Task: estimate the PET-OMat-S (machine-learned potential) result for PbFeO2 (P4/mmm) (remark: without LO-TO splitting).
Answer: maximum zone-center phonon frequency (no LO-TO splitting) 222 cm-1

Q: What does PBEsol give for trigonal CdZn3SeTe3 (P3m1) (at 4.5 GPa) (remark: without LO-TO splitting)?
A: The maximum zone-center phonon frequency (no LO-TO splitting) is 219 cm-1.

Q: What does PBE give for orthorhombic InGaPAs (Pmm2) (biaxial ε_∥ = +1%, (100) plane) (remark: without LO-TO splitting)?
A: The maximum zone-center phonon frequency (no LO-TO splitting) is 301 cm-1.

Q: What does SevenNet-l3i5 (machine-learned potential) give for orthorhombic Ag7Cu5Sn3Sb (silver copper tin antimonide) (Pmm2) (remark: without LO-TO splitting)?
A: The maximum zone-center phonon frequency (no LO-TO splitting) is 163 cm-1.

Task: estimate the PET-MAD-S 1.6 (machine-learned potential) result for orthorhombic InAl6N5As2 (Imm2) (remark: without LO-TO splitting).
Answer: maximum zone-center phonon frequency (no LO-TO splitting) 731 cm-1

Task: estimate the PBEsol+D3 result for Cd4TeSe3 (P-43m) (remark: without LO-TO splitting).
Answer: maximum zone-center phonon frequency (no LO-TO splitting) 199 cm-1

As measured, SiO2 (P3121) has a highest zone-centre phonon of 1157 cm⁻¹ (1.5 K, infrared reflectivity fit).
Q: What does Vashishta (force field) give for α-quartz SiO2 (P3_121) (remark: without LO-TO splitting)?
A: The maximum zone-center phonon frequency (no LO-TO splitting) is 576 cm-1.

Q: What does PBE give for cubic Ca3In intermetallic (Fm-3m) (remark: without LO-TO splitting)?
A: The maximum zone-center phonon frequency (no LO-TO splitting) is 180 cm-1.

In the lab, unstrained KNbO3 (cubic, Pm-3m) shows a highest zone-centre phonon of 826 cm⁻¹ (710 K, LO3 mode, IR reflectance).
Q: What does PBE give for cubic KNbO3 (biaxial ε_∥ = +3%, (001) plane) (remark: without LO-TO splitting)?
A: The maximum zone-center phonon frequency (no LO-TO splitting) is 463 cm-1.

Task: estimate the LDA result for monoclinic BiSbSe3 (Cm) (remark: without LO-TO splitting).
Answer: maximum zone-center phonon frequency (no LO-TO splitting) 205 cm-1

Q: What does SevenNet-l3i5+D3(BJ) (machine-learned potential) give for tetragonal ordered Cd0.5Hg0.5Se (P-4m2) ((001) plane strained biaxially by +1%, remaining dimensions unchanged) (remark: without LO-TO splitting)?
A: The maximum zone-center phonon frequency (no LO-TO splitting) is 177 cm-1.

Q: What does GFN1-xTB (tight binding) give for orthorhombic ordered AlP0.25As0.75 (Pmm2) (remark: without LO-TO splitting)?
A: The maximum zone-center phonon frequency (no LO-TO splitting) is 404 cm-1.

Q: What does MACE-MPA-0 (machine-learned potential) give for orthorhombic RuB2 (ruthenium boride) (Pmmn) (ε = +2% along [001], all other strain components zero) (remark: without LO-TO splitting)?
A: The maximum zone-center phonon frequency (no LO-TO splitting) is 684 cm-1.

Task: estimate the r2SCAN result for Si3Ge2Sn (P3m1) (+0.5% biaxial strain in the (0001) plane) (remark: without LO-TO splitting).
Answer: maximum zone-center phonon frequency (no LO-TO splitting) 469 cm-1

Q: What does SevenNet-0 (machine-learned potential) give for tetragonal CsLaTi2O6 (cesium lanthanum titanium oxide) (P4/mmm) (remark: without LO-TO splitting)?
A: The maximum zone-center phonon frequency (no LO-TO splitting) is 669 cm-1.

Experiment gives AlSb (F-43m) a highest zone-centre phonon of 319 cm⁻¹ (infrared reststrahlen reflectivity).
Task: estimate the PBEsol result for AlSb (aluminum antimonide) (remark: without LO-TO splitting).
Answer: maximum zone-center phonon frequency (no LO-TO splitting) 312 cm-1

Q: What does SevenNet-l3i5 (machine-learned potential) give for trigonal CdGeN2 (P3m1) (remark: without LO-TO splitting)?
A: The maximum zone-center phonon frequency (no LO-TO splitting) is 755 cm-1.

Experimentally, unstrained LaB6 (Pm-3m) has a highest zone-centre phonon of 1258 cm⁻¹ (single crystal, A1g mode, highest of the Raman-active modes, Raman scattering).
Task: estimate the PET-OMat-S (machine-learned potential) result for LaB6 (Pm-3m) (on the lattice of EuB6) (remark: without LO-TO splitting).
Answer: maximum zone-center phonon frequency (no LO-TO splitting) 1258 cm-1

Q: What does Stillinger-Weber (force field) give for tetragonal Cd2ZnS2Se (I-4m2) (biaxial ε_∥ = -0.5%, (001) plane) (remark: without LO-TO splitting)?
A: The maximum zone-center phonon frequency (no LO-TO splitting) is 436 cm-1.

Experiment gives CsO2 (I4/mmm) a highest zone-centre phonon of 1136 cm⁻¹ (single crystal, Raman).
Task: estimate the LDA result for tetragonal CsO2 (remark: without LO-TO splitting).
Answer: maximum zone-center phonon frequency (no LO-TO splitting) 1204 cm-1

Q: What does PET-MAD-S 1.6 (machine-learned potential) give for orthorhombic InAlAsSb (Pmm2) ((001) plane strained biaxially by +1%, remaining dimensions unchanged) (remark: without LO-TO splitting)?
A: The maximum zone-center phonon frequency (no LO-TO splitting) is 319 cm-1.

Q: What does LDA give for rhombohedral ordered Ge0.75Si0.25 (R3m) (biaxial ε_∥ = -2.25%, (0001) plane) (remark: without LO-TO splitting)?
A: The maximum zone-center phonon frequency (no LO-TO splitting) is 420 cm-1.

In experiments on unstrained C (diamond, Fd-3m), the highest zone-centre phonon is 1332 cm⁻¹ (single crystal, Raman).
Q: What does rev-vdW-DF2 give for rhombohedral graphite (C) (R-3m) (biaxial ε_∥ = -0.75%, (0001) plane) (remark: without LO-TO splitting)?
A: The maximum zone-center phonon frequency (no LO-TO splitting) is 1598 cm-1.

Q: What does PBE give for a 2D slab of GeSe (remark: without LO-TO splitting)?
A: The maximum zone-center phonon frequency (no LO-TO splitting) is 232 cm-1.